Ga<sub>4</sub>SnSe<sub>7</sub> (space group Pc, monoclinic), geometry: r2SCAN-rVV10 | G0W0@r²SCAN | theoretical least direct gap: 3.09 eV; vs experiment: band gap = 2.55 eV
zinc-blende AlAs (space group F-43m) | PBE | highest phonon at Γ with LO-TO splitting: 381 cm⁻¹ | LO phonon at Γ: 381 cm⁻¹; vs experiment: zone-centre LO phonon = 404 cm⁻¹ (300 K)
CaO | r²SCAN0 | bulk modulus: 122 GPa; vs experiment: bulk modulus = 114 GPa
Sr<sub>2</sub>(VO)<sub>3</sub>(SeO<sub>3</sub>)<sub>5</sub> (space group Pnma, orthorhombic), based on the r²SCAN + U crystal structure | PBE0 | theoretical band gap: 4.79 eV